First-principles data

* GaIn2S4 [P3m1, trigonal], 2D form, 2-layer slab: DFT (LDA) calculated E_gap 0.00 eV
* CdIn [P4/nmm], (110) surface, 8.9 Å film: DFT-PBEsol electronic DOS in a window of about ±0.2 eV centered on the Fermi energy 0.420 states/eV per atom
* 3R-CNb2S2: PET-OMat-S (machine-learned potential) (remark: doubtful: it includes the strain energy of another functional's geometry) ΔHf -0.86 eV atom⁻¹
* beta-N4Si3 (0001) surface, 7.3 Å thin film: MACE-MPA-0+D3(BJ) (machine-learned potential) surface formation energy 3.14 J/m2 [experiment: N4Si3 (phase not stated): mean surface energy 1.8 J/m² (powder, clean, not oxidised)]
* AlGa4N5 (100) surface [I-4, tetragonal], 10.6 Å thin film: HSE06@PBE IP 6.33 eV
* GeSSe [P3m1, trigonal], 2D form, thickness 1 layer: revPBE+D3(BJ) (remark: doubtful) IP 6.09 eV
* CdPt2Sn [P-6m2, hexagonal], neutral native Sn interstitial (Sn_i), calculated in a cell of 32 atoms: LAK electronic DOS in a window of about ±0.4 eV centered on the Fermi energy 0.337 states/eV per atom
* zinc-blende CdS (110) surface, 10.5 Å thin film: DFT (LDA) electron affinity χ 4.79 eV [experiment: CdS (P63mc): electron affinity 4.8 eV (single crystal, photoemission)]
* NbWMo2Ru2Al2 [P-4m2], Zn substituting for Al (site 1 of 2), 25% Zn: DFT-PBE electronic DOS in a window of about ±0.4 eV centered on the Fermi energy 0.925 states/eV per atom
* monoclinic Ga2S3 [Cc], (010) surface, 6.6 Å film: HSE06@PBE electron affinity χ 3.84 eV
* SnTe4Zr [C2/m, monoclinic]: rVV10 mean nearest-neighbour (NN) distance of tin for a coordination number of 8 3.278 angstrom
* 1T-PtSSe, neutral S vacancy defect (Vac_S), calculated in a cell of 27 atoms: GFN1-xTB (tight binding) electronic DOS in a window of about ±0.4 eV centered on the Fermi energy 0.391 states/eV per atom
* zinc-blende AsGa (110) surface [F-43m, cubic], 8.1 Å thin film: HSE06@PBE electron affinity χ 3.66 eV [experiment: electron affinity 4.07 eV (single crystal, (110) face, photoelectric threshold minus gap)]
* diamond-cubic Ge, substitutional C atom (C_Ge), 1-in-32 replacement: DFT-PBE unit-cell edge length a 5.693 angstrom, ⟨dNN⟩ (dopant site, 4-fold coordination) 2.112 angstrom, relative change in volume per atom -3.830 %
* ZrOsP [P31m], S substituting for P (next to 6 Os and 3 Zr), 1 in 9: DFT (LDA) (remark: doubtful: it includes the strain energy of another functional's geometry) energy of substitution 0.66 eV
* HgMg4Te5 [I-4], (100) surface, 5.1 Å film: DFT-r2SCAN surface formation energy 0.49 J/m2
* Al2Cu [P-3m1, trigonal], Pd on the Cu site (Pd_Cu), 1-in-9 replacement: TPSS (remark: doubtful: it includes the strain energy of another functional's geometry) energy of substitution -1.40 eV
* w-BN (11-20) surface, 8.9 Å thin film: DFT-PBEsol IP 6.68 eV
* B2PSb [P-4m2, tetragonal]: DFT (LDA) ω_max(Γ) of the simulation cell 733.6 cm⁻¹
* BW2 [I4/mcm, tetragonal], neutral B vacancy defect (Vac_B), W-rich limit, 24-atom supercell: DFT (LDA) (remark: doubtful: it includes the strain energy of another functional's geometry) defect formation enthalpy ΔHf 1.28 eV
* As2CdO6 [P-31m, trigonal]: HSE06@PBE calculated E_gap 3.89 eV
* MgS2Se2Zn3 [P3m1, trigonal]: r2SCAN+D3(BJ)-ATM (remark: doubtful: it includes the strain energy of another functional's geometry) ΔHf -1.05 eV atom⁻¹
* Fe3CoB2 [Fmm2]: DFT-PBE electronic DOS in a window of about ±0.2 eV centered on the Fermi energy 0.733 states/eV per atom, spin polarization P close to the Fermi level -16.47 %, maximum local spin moment 1.924 μ_B
* Au4PbBi [F-43m], neutral Pb vacancy, 24-atom cell: DFT-PBE electronic DOS in a window of about ±0.4 eV centered on the Fermi energy 0.379 states/eV per atom
* FeO (101) surface [P4_2/mmc, tetragonal], 7.3 Å thin film: DFT-PBEsol (remark: not the ground state) workfunction 4.77 eV [experiment: FeO (NaCl type, Fm-3m): work function 3.85 eV]
* rock-salt CV (001) surface, 10.3 Å thin film: DFT-PBEsol surface formation energy 1.51 J/m2 [experiment: CV (Fm-3m): mean surface energy 1.35 J/m²]
* orthorhombic GeNi (100) surface [Pnma, orthorhombic], 10.8 Å thin film: SevenNet-0 (machine-learned potential) surface formation energy 1.36 J/m2
* zinc-blende GaN (110) surface [F-43m, cubic], 11.1 Å thin film: PBE+D3(BJ) IP 5.75 eV [experiment: GaN (P63mc): ionisation energy 7.5 eV (p-type; sum of electron affinity and band gap)]
* MgSb2 (010) surface [P2_1/m, monoclinic], 10.1 Å thin film: optB88-vdW calculated E_gap 0.00 eV
* 2H-I2Pb, 2D form, 2-layer slab: HSE06@PBE calculated smallest valence-to-conduction band gap at the same k-point 3.103 eV [experiment: bulk I2Pb (P-3m1): band gap 2.55 eV]
* AlInPSb [R3m, rhombohedral], neutral In vacancy defect (Vac_In), pure-element reservoirs, 28-atom supercell: DFT-PBEsol (remark: doubtful) defect formation enthalpy ΔHf 3.62 eV
* GeSn [P-6m2, hexagonal]: DFT-PBE electronic DOS in a window of about ±0.2 eV centered on the Fermi energy 0.038 states/eV per atom